{"compound": "Mn3Si4", "space_group": "I4/mmm", "system": "(001) surface, 9.2 Å film", "method": "HSE", "calculated bandgap [eV]": 0.00}
{"compound": "Mg6Sn5Bi", "space_group": "Immm", "method": "HSE", "calculated bandgap [eV]": 0.00}
{"compound": "Sr2NiCu", "space_group": "No. 160", "method": "WC", "calculated bandgap [eV]": 0.00}
{"compound": "Ca2Pd4InSn (10-10)", "space_group": "No. 164", "system": "t_film = 3.9 Å", "method": "AM05", "calculated bandgap [eV]": 0.00}
{"compound": "Zn2TeS", "space_group": "No. 115", "lab value": "ZnS0.5Te0.5 (alloy): band gap = 2.36 eV", "method": "WC", "calculated bandgap [eV]": 0.86}
{"compound": "Bi2Se3", "space_group": "R-3c", "system": "(0001) surface, 9.7 Å film", "lab value": "bulk Bi2Se3 (tetradymite, R-3m): band gap = 0.27 eV (298 K)", "method": "HSE", "calculated bandgap [eV]": 1.35}
{"compound": "WSSe", "space_group": "No. 6", "system": "sheet, 4 layers thick", "lab value": "WSSe (P3m1): optical gap = 1.9 eV (film, 1 layer, 0 K, photoluminescence)", "method": "HISS", "calculated bandgap [eV]": 1.66}
{"compound": "VSnSSe3", "space_group": "No. 6", "system": "sheet, 2 layers thick", "method": "rev-vdW-DF2", "calculated bandgap [eV]": 0.00}
{"compound": "PtSSe", "space_group": "No. 8", "system": "sheet, 2 layers thick", "method": "HSE06+D3", "calculated bandgap [eV]": 1.29}
{"compound": "HgZn3STe3 (010)", "space_group": "No. 38", "system": "t_film = 21.2 Å", "method": "HISS", "calculated bandgap [eV]": 1.28}
{"compound": "Y4Rh2Au (10-11)", "space_group": "No. 166", "system": "t_film = 4.1 Å", "method": "r²SCAN+SOC", "calculated bandgap [eV]": 0.00}
{"compound": "V2FePt6 (10-10)", "space_group": "No. 189", "system": "t_film = 6.4 Å", "method": "GGA-PBEsol", "remark": "not the ground state", "calculated bandgap [eV]": 0.00}
{"compound": "Cu5Al2Si (100)", "space_group": "No. 139", "system": "t_film = 9.4 Å", "method": "r²SCAN", "calculated bandgap [eV]": 0.00}
{"compound": "Sr4IrO6", "space_group": "No. 167", "method": "GGA-PBEsol", "calculated bandgap [eV]": 0.00}
{"compound": "Ti4RhAg", "system": "(110) film, approx. thickness 8 Å, Cu instead of the outermost Rh", "method": "HISS", "calculated bandgap [eV]": 0.00}
{"compound": "Ba3GeO", "space_group": "No. 221", "lab value": "Ba3GeO (Pnma): optical gap = 0.58 eV (at an unstated temperature, by diffuse reflectance, on a polycrystal)", "method": "HSEsol", "calculated bandgap [eV]": 0.00}
{"compound": "Sr2CaMg3 (110)", "space_group": "No. 123", "system": "t_film = 8.6 Å", "method": "HSE", "calculated bandgap [eV]": 0.00}
{"compound": "SrAu6Si (11-20)", "space_group": "No. 166", "system": "t_film = 10.1 Å", "method": "HSE", "calculated bandgap [eV]": 0.00}
{"compound": "Sc4Au3Sn", "space_group": "R-3m", "system": "(10-10) surface, 6.9 Å film", "method": "HSE", "calculated bandgap [eV]": 0.00}
{"compound": "ZnTe", "space_group": "Pmmn", "system": "(010) surface, 13.2 Å film", "lab value": "bulk ZnTe (cubic, F-43m): band gap = 2.26 eV (300 K)", "method": "HSEsol", "calculated bandgap [eV]": 2.36}
{"compound": "Ba3CaSr4Cd8", "space_group": "No. 160", "method": "HISS", "calculated bandgap [eV]": 0.00}
{"compound": "Cd3O2S", "space_group": "No. 9", "method": "GGA-PBEsol", "calculated bandgap [eV]": 0.00}
{"compound": "Hf2S", "space_group": "P-3m1", "method": "GGA-PBEsol", "calculated bandgap [eV]": 0.00}
{"compound": "BaMgGe", "space_group": "Pnma", "method": "GGA-PBEsol", "calculated bandgap [eV]": 0.00}
{"compound": "wolframite-type gallium niobate", "method": "HSE", "calculated bandgap [eV]": 4.76}
{"compound": "Co3PtNi3 (0001)", "space_group": "No. 176", "system": "t_film = 8.2 Å", "method": "HSEsol", "calculated bandgap [eV]": 0.00}
{"compound": "YH2Cl", "space_group": "P6/mmm", "system": "(11-20) surface, 15.2 Å film", "method": "HSE", "calculated bandgap [eV]": 1.93}
{"compound": "In5P2Sb3", "system": "(010) film, film thickness ~9 Å, plane indexed on the ordered lattice, Ga replacing the outermost In atoms", "method": "r²SCAN", "calculated bandgap [eV]": 0.00}
{"compound": "Pd7In", "system": "(100) film, about 8 Å thick, with Mg for the outermost In", "method": "HSE", "calculated bandgap [eV]": 0.00}
{"compound": "Zr4AuGa (101)", "space_group": "No. 124", "system": "t_film = 8.4 Å", "method": "r²SCAN", "calculated bandgap [eV]": 0.00}
{"compound": "Sc3Co2Pd (110)", "space_group": "No. 123", "system": "t_film = 4.4 Å", "method": "HSE", "calculated bandgap [eV]": 0.00}
{"compound": "niobium tetratelluride (NbTe4)", "space_group": "No. 124", "lab value": "band gap = 0 eV (metallic, no gap)", "method": "SCAN", "calculated bandgap [eV]": 0.00}